Co2 Mn1 Sc1 Si2 (P2_1/m, No. 11) by r²SCAN -> volume 13.2 Å³ per atom
As1 Se1 Zn2 (P-4m2, No. 115) by r²SCAN -> volume 22.2 Å³ per atom
Hf5 O13 Sc2 (R3, No. 146) by r²SCAN -> volume 11.3 Å³ per atom
Ag1 Os3 Re2 (P-6m2, No. 187) by r²SCAN+rVV10 -> volume 14.6 Å³ per atom
Ag3 In1 Zn2 (P-3m1, No. 164) by r²SCAN -> volume 17.0 Å³ per atom
Ca2 O8 Zr3 (C2/m, No. 12) by r²SCAN0 -> volume 14.2 Å³ per atom
K1 Nb1 O6 Sr1 W1 (Pmmm, No. 47) by optB86b-vdW -> volume 12.7 Å³ per atom
MgO (magnesium oxide) (P6_3/mmc, No. 194) by r²SCAN -> volume 9.3 Å³ per atom [lab value: MgO (Fm-3m): volume = 9.33 Å³/atom (diffraction)]
S5 Sc6 Si1 (C2/m, No. 12) by r²SCAN -> volume 18.2 Å³ per atom
Cl1 F1 O3 (R3m, No. 160) by r²SCAN+rVV10 -> volume 15.7 Å³ per atom
K1 S4 Sn1 Y1 (P2_1/c, No. 14) by HSEsol -> volume 23.4 Å³ per atom
InSnGeTe3 (P3m1) by r²SCAN -> volume 29.5 Å³ per atom
Fe1 Ir5 (Cmmm, No. 65) by r²SCAN -> volume 14.0 Å³ per atom
C1 Sn2 Ti6 (P-3m1, No. 164) by r²SCAN -> volume 16.5 Å³ per atom
Ca2PbO4 (Pbam) by r²SCAN+rVV10 -> volume 13.7 Å³ per atom [lab value: volume = 13.73 Å³/atom (diffraction)]
B2 Ba1 Hf1 O6 (R-3, No. 148) by r²SCAN0 -> volume 12.9 Å³ per atom [lab value: B2 Ba1 Hf1 O6 (R3c): volume = 13.00 Å³/atom (295 K, diffraction)]
V6ReFe3 (R-3m) by r²SCAN -> volume 12.8 Å³ per atom
Ag1 Ba5 O12 V3 (P6_3/m, No. 176) by r²SCAN+U -> volume 18.3 Å³ per atom
La5 Mo4 O16 (P1, No. 1) by r²SCAN+U -> volume 13.3 Å³ per atom
As1 Br2 Hf4 N4 (P6_3/mmc, No. 194) by r²SCAN+D4 -> volume 16.9 Å³ per atom
Sr3Be4Si4B4O21 (P21) by r²SCAN -> volume 9.8 Å³ per atom
Ga1 Mo1 O6 Ta1 (P4_2nm, No. 102) by r²SCAN -> volume 10.9 Å³ per atom
B-type yttrium oxide by r²SCAN -> volume 13.8 Å³ per atom [lab value: Y2O3 (Ia-3): volume = 15.07 Å³/atom (298 K, diffraction)]
Bi1 Hf2 La1 O7 (P4_3, No. 78) by r²SCAN -> volume 14.3 Å³ per atom